First-principles data

Bi4Sb2S3 (space group P-3m1) by PET-MAD-S 1.6+D3(BJ) (machine-learned potential) -> energy of formation -0.2 eV per atom
InCd2KTeSe3 (space group Cm) by r²SCAN+D3(BJ)-ATM (remark: doubtful: the cell and its end members may not have kept one structure) -> energy of mixing from KCd2InSe4 and KCd2InTe4 in the I-42m structure -3.349 meV/atom
BeZnCd2S4 (space group P-42m) by PBEsol+D3(BJ) -> mean electronic relative permittivity 6.087, long-wavelength refractive index (mean over directions) 2.467, birefringence (extraordinary less ordinary index) 0.041
TiSi2-type Al2Ru, under uniaxial strain of -0.75% in the [010] direction by HSE06 -> calculated smallest direct gap 1.745 eV, energy relative to the unstrained cell 0.796 meV/atom, uniaxial stress, positive in tension -2.511 GPa
Zn2Co (space group P-3m1) by r²SCAN+SOC -> net moment 0.6 μB per atom
PtTe (space group Cmcm) by HSE06 -> volume 22 Å³ per atom [measured: PtTe (P63/mmc): volume = 19.93 Å³/atom (diffraction)]
In3AgAs2S2 (space group P-4m2), under 3 GPa by optPBE-vdW (remark: without LO-TO splitting) -> top optical phonon 284 cm⁻¹
IrN2 (space group P2_1/c), under uniaxial strain of +1.2% in the [010] direction by r2SCAN -> volume 9 Å³ per atom